Q: What does DFT-PBEsol give for O8 Sc1 Ta2 V1 [P2]?
A: The formation energy is -3.0 eV/atom.

Task: estimate the r2SCAN+D3(BJ) result for TiSHBr [R3m] (on the lattice of TiSHCl).
Answer: electron band mass 1.14 mₑ

Q: What does r2SCAN+D3(BJ)-ATM give for germanium tetrabromide [I$\bar{4}$2m] (P = 4.5 GPa)?
A: The electron band mass is 0.71 mₑ.

Task: estimate the DFT-r2SCAN result for a 2D form of Al2 S1 Se1 (lattice fixed to that of Ga$_{2}$SeS).
Answer: computed smallest direct gap 3.007 eV

Q: What does DFT-r2SCAN give for Pb5 S2 Se1 Te2 [R$\bar{3}$m]?
A: The ρ is 7.862 g/cm³, the mean nearest-neighbor separation is 3.084 Å, the lattice parameter a is 4.411 Å, the cell parameter along the c axis is 53.95 Å and the Pb-site bond length averaged over the 6 nearest neighbours is 3.120 Å.

When ICl3 (P-1) is measured, a = 5.48 Å (X-ray diffraction, on the paper's own axes). When ICl3 (P-1) at ambient pressure is measured, the density is 3.202 g/cm³ (269 K).
Task: estimate the HSE06+D3 result for iodine trichloride [P$\bar{1}$] (P = 1 GPa).
Answer: lattice parameter a 5.401 Å, lattice constant b 5.724 Å, cell parameter along the c axis 8.262 Å, ρ 3.272 g/cm³, mean nearest-neighbor separation 2.427 Å and minimum first-shell distance around I 2.336 Å

Task: estimate the DFT-r2SCAN result for Al4 Co1 Ir2 Ni1 [P4mm].
Answer: lattice parameter a 2.937 Å, cell parameter along the c axis 11.65 Å, ρ 10.07 g/cm³ and mean nearest-neighbor separation 2.517 Å

Q: What does DFT-PBEsol give for F8 Tl1 V1 [Amm2] (uniaxial strain ∥ [001]: +1%)?
A: The elastic strain energy is 0.031 meV atom⁻¹ and the uniaxial normal stress (compression negative) is 0.256 GPa.

Task: estimate the DFT-PBEsol result for I3 In1 Zn1 [C2/m].
Answer: computed smallest direct gap 2.456 eV

Task: estimate the DFT-r2SCAN result for Ba1 Cu1 O6 Te1 [P$\bar{3}$1m].
Answer: density of states within about 0.4 eV of the Fermi energy 0.417 states/eV per atom and total energy with respect to the P312-ordered phase 255.4 meV atom⁻¹

Task: estimate the DFT (LDA) result for Cr1 Mo1 V2 [P4/mmm].
Answer: density of states within about 0.2 eV of the Fermi energy 0.749 states/eV per atom, mean Fermi velocity ⟨v$_{F}$⟩ 5.679 10⁵ m/s, Hill shear modulus 78.28 GPa, E$_{Hill}$ 213.1 GPa, elastic constant C$_{11}$ 354.2 GPa and elastic constant C$_{12}$ 248.7 GPa

Task: estimate the DFT (LDA) result for UAl3 [Pm-3m] (+2.25% uniaxial strain along [001]) (remark: not the ground state).
Answer: lowest q = 0 optical phonon frequency ν$_{opt}$ (minus sign if imaginary) 176.6 1/cm

When unstrained Cs2TeBr6 (Fm-3m) is measured, the optical gap is 2.68 eV (powder, UV-visible absorption).
Q: What does DFT-r2SCAN give for vacancy-ordered double perovskite Cs2TeBr6 [Fm-3m] (+1.5% uniaxial strain along [001])?
A: The computed energy band gap is 2.2 eV.

Q: What does DFT (LDA) give for Ge1 Li1 Nb1 Ru1 [F$\bar{4}$3m] (lattice fixed to that of LiNbRuSi)?
A: The Hill shear modulus is 94.34 GPa, the E$_{Hill}$ is 247.6 GPa, the elastic constant C$_{11}$ is 294.0 GPa, the elastic constant C$_{12}$ is 182.7 GPa and the elastic constant C$_{44}$ is 134.4 GPa.

Task: estimate the DFT (LDA) result for Co1 Ni3 Sn2 Y4 [Cm].
Answer: computed energy band gap 0.0 eV

Q: What does DFT-r2SCAN give for N2 Sc1 Y1 [C2/m] (uniaxial strain ∥ [010]: -3%)?
A: The elastic strain energy is 13.23 meV atom⁻¹ and the uniaxial normal stress (compression negative) is -10.74 GPa.

Q: What does DFT-r2SCAN give for B1 Fe6 P2 [P$\bar{6}$2m] (NSP calculation)?
A: The density of states within about 0.2 eV of the Fermi energy is 1.110 states/eV per atom and the total energy with respect to the ferromagnetically initialised solution is 522.4 meV per Fe atom.

Q: What does DFT (LDA) give for AlAsSe [P21/m]?
A: The formation energy is -0.5 eV/atom.

Q: What does r2SCAN+rVV10 give for F7 P1 Si1 [P$\bar{1}$]?
A: The atomic volume is 14 Å3/atom.

Task: estimate the DFT-r2SCAN result for Cd3 S1 Se3 Sn1 [I4mm].
Answer: atomic volume 23 Å3/atom

Task: estimate the DFT-HSE06 result for Al1 Co1 Hg1 Rh1 [F$\bar{4}$3m] (remark: doubtful: it includes the strain energy of another functional's geometry).
Answer: formation energy -0.3 eV/atom

Q: What does DFT-r2SCAN give for Ba2UZnO6 [Fm-3m] (+1.5% biaxial strain in the (001) plane)?
A: The atomic volume is 15 Å3/atom.

Task: estimate the PBEsol+D3(BJ) result for AgZn5 [P4/mmm].
Answer: density of states within about 0.2 eV of the Fermi energy 0.272 states/eV per atom

Task: estimate the MACE-MPA-0 (machine-learned potential) result for V2WFe2 [R-3m] (remark: without LO-TO splitting).
Answer: highest phonon wavenumber at q = 0 (without LO–TO splitting) 224 1/cm

Task: estimate the r2SCAN+D3(BJ) result for CH4N2S [P21/c] (at 2 GPa).
Answer: computed smallest direct gap 4.595 eV

Q: What does DFT-r2SCAN give for Ca1 Zn1 [Pm$\bar{3}$m]?
A: The density of states within about 0.4 eV of the Fermi energy is 0.639 states/eV per atom.

Q: What does GAM give for Au2 Sc2 Zn3 [C2/m] (+2.4% (100) biaxial strain, out-of-plane dimension fixed)?
A: The density of states within about 0.2 eV of the Fermi energy is 0.564 states/eV per atom.

Task: estimate the DFT-r2SCAN result for Hg1 Pb1 Te2 [P4/mmm].
Answer: formation energy 0.0 eV/atom

Task: estimate the MS1 result for Al3 Co4 Cu1 [P4mm].
Answer: density of states within about 0.2 eV of the Fermi energy 0.340 states/eV per atom, spin polarization near E$_{F}$ -3.89 % and highest spin magnetic moment among all atomic sites 1.940 Bohr magnetons

Q: What does DFT-r2SCAN give for TiSn3O8 [Immm] (+2% biaxial strain in the (001) plane) (remark: doubtful: two programs disagree under PBEsol)?
A: The elastic strain energy is 14.91 meV atom⁻¹.

Q: What does DFT-PBEsol give for F6 Sr1 V1 [Fm$\bar{3}$m] (lattice fixed to that of SrMoF$_{6}$)?
A: The elastic constant C$_{44}$ is 9.34 GPa, the highest spin magnetic moment among all atomic sites is 0.835 Bohr magnetons, the isotropic Poisson ratio (VRH) is 0.297, the aggregate compressional wave velocity V$_{P}$ is 4.574 km s⁻¹, the isotropic aggregate V$_{S}$ is 2.456 km s⁻¹ and the elastic Debye temperature θ$_{D}$ is 298.1 K.

Q: What does DFT-PBEsol give for Ag4TiTe4 [I-42m]?
A: The formation energy is -0.2 eV/atom.